Calculated properties

HgCu2O4 [No. 141] / r2SCAN meta-GGA / electron effective mass m*: 1.38 m₀
VY2PO8 [No. 119] / mBJ / electron effective mass m*: 2.53 m₀
GaIn2Zn3Pd3Rh3 [No. 35] / HSE06 hybrid DFT / calculated bandgap energy: 0.00 eV
Cu2Sc2Ba3O5S2 [No. 139], -1.5% uniaxial strain parallel to [001] / r2SCAN50 / calculated minimum direct energy gap: 5.898 eV [experiment: unstrained Cu2Sc2Ba3O5S2 (I4/mmm): band gap 3.27 eV (powder, diffuse reflectance)]
AgPtTi6 [No. 200] / HSE12s+SOC / calculated bandgap energy: 0.00 eV
Be7HgS5Se3 [No. 156] / HSE06 hybrid DFT / volume per atom: 16.5 Å^3/atom
ordered HgS0.2Se0.8 [No. 160] / Stillinger-Weber (force field) / lowest zone-centre optic mode frequency (negative when imaginary): 26.48 cm^-1
Mn3Ti2Y [No. 123] / DFT-LDA / magnetization M: 0.54 Bohr magnetons per atom
Ba2SrAs2 [P-3m1] / r2SCAN meta-GGA / lowest zone-centre optic mode frequency (negative when imaginary): 70.36 cm^-1
PdMoZr2 [No. 123] / MS2 / DOS near EF (about ±0.2 eV): 0.645 states/eV per atom / average Fermi velocity: 3.770 10⁵ m/s
NiCoTa [No. 74] / HSE06 hybrid DFT / volume per atom: 12.4 Å^3/atom
YLaAg [No. 63] / PET-MAD-S 1.6 (machine-learned potential) (remark: without LO-TO splitting) / highest-frequency Γ mode without LO–TO splitting: 128 cm^-1
HfZnNa2SeS3 [No. 8] / HSE06 hybrid DFT / calculated minimum direct energy gap: 3.014 eV
Ni2CuPt3Nb6 [No. 12] / PET-OMAD-S (machine-learned potential) / lowest zone-centre optic mode frequency (negative when imaginary): 87.74 cm^-1
InNbO4 [F-43m], on the lattice of YNbO4 / HSE06 hybrid DFT / calculated minimum direct energy gap: 5.558 eV
Ga2Al4P3Sb3 [P-4m2] / DFT (PBEsol) / volume per atom: 24.3 Å^3/atom